Calculated properties

r2SCAN gives Tl3Pb4 [I4/mmm] an enthalpy of formation of -0.02 eV atom⁻¹.
r2SCAN+U predicts that Bi₄Al₇CrO₁₈ [P2] has an enthalpy of formation of -2.66 eV atom⁻¹.
r2SCAN gives BaIr2Ga2 [Fddd] an enthalpy of formation of -0.65 eV atom⁻¹.
r2SCAN predicts that Nb₃TeS [P2₁/m] has an enthalpy of formation of -0.59 eV atom⁻¹.
r2SCAN+rVV10 gives ThPoS [Pnma] an enthalpy of formation of -1.77 eV atom⁻¹.
r2SCAN+rVV10 predicts that SrSc₂Te₄ [Pnma] has an enthalpy of formation of -1.62 eV atom⁻¹.
r2SCAN+rVV10 gives Na₂CaPbBr₆ [R3] an enthalpy of formation of -1.70 eV atom⁻¹.
r2SCAN gives Na₁₄LiBa₁₄N₆ [Fm-3m] an enthalpy of formation of -0.34 eV atom⁻¹.
r2SCAN+U predicts that Li₅Ni₄AlO₁₀ [P1] has an enthalpy of formation of -1.81 eV atom⁻¹.
r2SCAN predicts that MnPdCuGa [F-43m] has an enthalpy of formation of -0.35 eV atom⁻¹.
r2SCAN predicts that Rb₆ZnO₄ [P6₃mc] has an enthalpy of formation of -1.24 eV atom⁻¹.
r2SCAN gives Mg8RuAg2 [C2/m] an enthalpy of formation of -0.07 eV atom⁻¹.
r2SCAN gives Ti3NbGe2C2 [P3m1] an enthalpy of formation of -0.82 eV atom⁻¹.
r2SCAN+rVV10 gives Cs₂LiErBr₆ [R-3m] an enthalpy of formation of -2.10 eV atom⁻¹.
r2SCAN gives Zr₂Ag₂In [Cmmm] an enthalpy of formation of -0.18 eV atom⁻¹.
r2SCAN predicts that NiZr2N2 [I4/mmm] has an enthalpy of formation of -1.56 eV atom⁻¹.
r2SCAN+rVV10 gives RbLi₂InCl₆ [R-3] an enthalpy of formation of -1.91 eV atom⁻¹.
r2SCAN+rVV10 gives Gd6IrI10 [P-1] an enthalpy of formation of -1.47 eV atom⁻¹.
r2SCAN predicts that MgCrSe2 [P4/mmm] has an enthalpy of formation of -1.07 eV atom⁻¹.
r2SCAN predicts that Sc₃SiC [Cmcm] has an enthalpy of formation of -0.73 eV atom⁻¹.
r2SCAN predicts that La₃Zn₂Ga [P4/mmm] has an enthalpy of formation of -0.42 eV atom⁻¹.
r2SCAN gives Cs₂TeO₄ (cesium tellurate) [Pnma] an enthalpy of formation of -1.53 eV atom⁻¹.
r2SCAN predicts that Y₆PdAl₂ [P4₂/mnm] has an enthalpy of formation of -0.37 eV atom⁻¹.
r2SCAN predicts that Zr₂Ir₂Ge [C2/c] has an enthalpy of formation of -0.89 eV atom⁻¹.
r2SCAN predicts that NpPuN₃ [C2/m] has an enthalpy of formation of -1.38 eV atom⁻¹.
r2SCAN predicts that AgPd₂Te₂ [C2/m] has an enthalpy of formation of -0.19 eV atom⁻¹.
r2SCAN predicts that Fe₁₂N₅ [P-31m] has an enthalpy of formation of -0.01 eV atom⁻¹.
r2SCAN+rVV10 gives Rb₂BiNpSe₄ [P2/m] an enthalpy of formation of -1.36 eV atom⁻¹.
r2SCAN predicts that MgNi₄Zn₈ [I4/mmm] has an enthalpy of formation of -0.21 eV atom⁻¹.
r2SCAN gives YSn [Cmcm] an enthalpy of formation of -0.85 eV atom⁻¹.
r2SCAN predicts that A-type Eu2O3 [P-3m1] has an enthalpy of formation of -3.11 eV atom⁻¹. In the lab, Eu2O3 (Ia-3) shows a formation enthalpy of -1661 kJ/mol, or -3.443 eV/atom (powder, 298.15 K, solution calorimetry).
r2SCAN gives Ca5AuPb4 [P4/mmm] an enthalpy of formation of -0.70 eV atom⁻¹.